First-principles data

CuY (space group Pm-3m); vdW-DF2; formation enthalpy: -0.37 eV per atom [observed: formation enthalpy = -39 kJ/mol]
NbCuK2S4 (space group Fddd); DFT-PBE; formation enthalpy: -1.08 eV per atom
MgEu9B20O41S2 (space group P63/m); PBE+D3; formation enthalpy: -2.69 eV per atom
tiemannite (mercury selenide); RPBE; formation enthalpy: -0.06 eV per atom [observed: formation enthalpy = -57.011 kJ/mol (α, 298 K)]
chalcopyrite copper gallium diselenide (space group I-42d); DFT (LDA); formation enthalpy: -0.45 eV per atom [observed: formation enthalpy = -316.6 kJ/mol]
uranium tetraboride (space group P4/mbm); revTPSS; formation enthalpy: -0.53 eV per atom [observed: formation enthalpy = -245.6 kJ/mol (298 K)]
Ta2Ba3Se9 (space group P21/c); rVV10; formation enthalpy: -1.29 eV per atom
AlTaNi2 (space group Fm-3m); LAK; formation enthalpy: -0.41 eV per atom
β-PbO2 (space group P42/mnm); r²SCANh; formation enthalpy: -0.93 eV per atom [observed: formation enthalpy = -276.6 kJ/mol (β, tetragonal, 298 K)]
tetragonal Pb2CsBr5; BLYP; formation enthalpy: -1.22 eV per atom
TbIG (terbium iron garnet); PBE0; formation enthalpy: -2.55 eV per atom
SnAu2K2S4 (space group P-1); revPBE; formation enthalpy: -0.72 eV per atom
FeCaSi2O6 (space group C2/c); B3LYP; formation enthalpy: -2.89 eV per atom [observed: formation enthalpy = -2839.9 kJ/mol, or -2.9434 eV/atom (hedenbergite, 298.15 K)]
SnBa2CsS4Cl (space group P21/c); DFT-r2SCAN; formation enthalpy: -1.83 eV per atom
zircon-type thulium phosphate; PBE+D3; formation enthalpy: -3.11 eV per atom [observed: formation enthalpy = -1965 kJ/mol (powder, 298.15 K, oxide-melt solution calorimetry)]
iron orthosilicate (space group Pnma); r²SCAN+U; formation enthalpy: -2.20 eV per atom [observed: formation enthalpy = -1479.4 kJ/mol (298.15 K)]
NaCl-type rubidium iodide; BEEF-vdW; formation enthalpy: -1.58 eV per atom [observed: formation enthalpy = -328.4 kJ/mol, or -1.702 eV/atom (298 K)]
In3Ce (space group Pm-3m); PBE0; formation enthalpy: -0.62 eV per atom [observed: formation enthalpy = -47.88 kcal/mol (AuCu3 type, 298 K, DTA)]
Cu2La (space group P6/mmm); PET-MAD (a learned potential that was trained on r²SCAN), at its own relaxed structure and not DFT's; formation enthalpy: -0.20 eV per atom
CeRhAs (space group Pnma); rev-vdW-DF2; formation enthalpy: -1.12 eV per atom
γ-cesium lead iodide; PBE0; formation enthalpy: -1.16 eV per atom [observed: formation enthalpy = -538.9 kJ/mol (solution calorimetry in DMSO)]
Li2MoO6Te (space group P21/c); DFT-PBEsol; formation enthalpy: -1.86 eV per atom
GdN (space group Fm-3m); r²SCAN0; formation enthalpy: -1.75 eV per atom [observed: formation enthalpy = -331 kJ/mol, or -1.72 eV/atom (rock salt)]
KSbSe2 (space group P-1); DFT-r2SCAN; formation enthalpy: -0.82 eV per atom
wurtzite-stannite copper cadmium germanium sulfide; B3LYP; formation enthalpy: -0.55 eV per atom
tetragonal sodium thiophosphate; BLYP; formation enthalpy: -0.93 eV per atom
disodium octaborate (space group P21/c); PBE+D3; formation enthalpy: -2.42 eV per atom [observed: formation enthalpy = -2.6599 eV/atom (298 K)]
BeI2 (space group I41/acd); optB88-vdW; formation enthalpy: -0.60 eV per atom [observed: BeI2 (phase not stated): formation enthalpy = -188.7 kJ/mol (298 K)]
Eu2W3O12 (space group C2/c); r²SCAN, corrected for spin-orbit coupling; formation enthalpy: -2.65 eV per atom
brownmillerite-type Co2Sr2O5 (space group Ima2); DFT-r2SCAN; formation enthalpy: -2.10 eV per atom
pyrite cobalt disulfide; rVV10; formation enthalpy: -0.41 eV per atom [observed: formation enthalpy = -36.6 kcal/mol (pyrite, 298 K)]
PdK2Se10 (space group Pbam); B3LYP (remark: it relaxed far from the starting structure); formation enthalpy: -0.47 eV per atom